DFT results

AgTl3Te2 (P21/c)
functional: HSE06
ΔEf: -0.3 eV atom⁻¹
measured: formation enthalpy = -147.3 kJ/mol (298 K, EMF)

AlCl4F4Rb2Sc (I4/mmm)
functional: PET-MAD-S 1.6 (machine-learned potential)
ΔEf: -3.1 eV atom⁻¹

Br4Cs2Mg (I4/mmm)
functional: LDA
ΔEf: -2.0 eV atom⁻¹

kagome iron germanide
functional: PBEsol
total magnetic moment per atom: 0.6 Bohr magnetons per atom
measured: FeGe (cubic B20, P213): saturation moment per atom = 0.5 μB

Cu2HgSe2SiTe2 (Fmm2), (110) slab, 8.9 Å film
functional: r2SCAN+D3(BJ)
work function Φ: 5.4 eV

AlNiTa4 (P4/mcc), neutral tantalum vacancy defect, 24-atom cell, from the pure elements
functional: r2SCAN
E_form: 3.8 eV

triclinic silver dimolybdate, mercury-for-silver substitution (5-fold site), 1 in 8
functional: r2SCAN
maximum spin magnetic moment on a single atom: 0.133 μ_B

AsScY (P4/nmm), (101) slab, 3.6 Å film
functional: PET-OMAD-S (machine-learned potential)
specific surface energy: 1.2 J/m2

F6InLiRb2 (Fm-3m), strontium-for-rubidium substitution, 1 in 8
functional: LDA
remark: doubtful
total spin moment per cell: 0.000 μ_B
maximum spin magnetic moment on a single atom: 0.000 μ_B

Fe3Al (triiron aluminide) (I4/mmm), (100) slab, 4.0 Å film
functional: PBEsol
work function Φ: 4.7 eV

Cu2GeS2Se (Imm2), (010) slab, 16.8 Å film
functional: HSE06
E_vac − E_CBM: 4.4 eV

Ga5N2P2Sb (R3m)
functional: PBEsol
remark: doubtful
electronic density of states near the Fermi level (within about 0.2 eV): 0.207 states/eV per atom